Calculated properties

At the hybrid DFT (HSE06) level, TlSrBr3 (space group Cmcm) shows a calculated smallest valence-to-conduction band separation at the same k-point of 4.69 eV.
According to hybrid DFT (HSE06), Tl3SbO3 (space group P31m, trigonal) has a calculated smallest valence-to-conduction band separation at the same k-point of 2.61 eV.
Experiment gives PbSnF4 (fluorite, Fm-3m) a band gap of 3.5 eV (quenched to room temperature). At the hybrid DFT (HSE06) level, alpha-lead tetrafluorostannate (space group P4/nmm, tetragonal) shows a calculated smallest valence-to-conduction band separation at the same k-point of 4.46 eV.
At the hybrid DFT (HSE06) level, Y2Mg7S10 (yttrium magnesium sulfide) (space group C2/m, monoclinic) shows a calculated smallest valence-to-conduction band separation at the same k-point of 3.48 eV and a theoretical density of 2.98 g/cm^3.
According to hybrid DFT (HSE06), Na2PdBr6 (sodium palladium bromide) (space group R-3, rhombohedral) has a calculated smallest valence-to-conduction band separation at the same k-point of 2.05 eV.
According to hybrid DFT (HSE06), BeWO4 (beryllium tungstate) (space group P-1, triclinic) has a calculated smallest valence-to-conduction band separation at the same k-point of 5.24 eV, a theoretical density of 6.76 g/cm^3 and a decomposition energy (negative if stable) of 69 meV per atom.
In experiments on LiBF4 (P3121), the density is 1.967 g/cm³. According to r²SCAN0, LiBF4 (lithium fluoroborate) (space group I41/a, tetragonal) has a calculated smallest valence-to-conduction band separation at the same k-point of 12.61 eV, a theoretical density of 2.43 g/cm^3 and a decomposition energy (negative if stable) of 39 meV per atom.
Experimentally, BaZrO3 (Pm-3m) has a smallest direct gap of 4.89 eV (cubic perovskite, UV-visible transmittance). At the DFT (r2SCAN) level, cubic perovskite BZO shows a calculated smallest valence-to-conduction band separation at the same k-point of 3.96 eV.
According to hybrid DFT (HSE06), intermetallic ZrRhBi (space group F-43m, cubic) has a calculated smallest valence-to-conduction band separation at the same k-point of 1.79 eV.
At the r²SCAN+rVV10 level, KCuF4 (space group Pnma) shows a calculated smallest valence-to-conduction band separation at the same k-point of 1.26 eV.
According to HSEsol, RbKNaSb (rubidium potassium sodium antimonide) (space group P63mc, hexagonal) has a calculated smallest valence-to-conduction band separation at the same k-point of 0.89 eV, a theoretical density of 2.91 g/cm^3 and a decomposition energy (negative if stable) of 4 meV per atom.
According to hybrid DFT (HSE06), Cs2Pt3S4 (cesium platinum sulfide) (space group Fmmm, orthorhombic) has a calculated smallest valence-to-conduction band separation at the same k-point of 2.81 eV.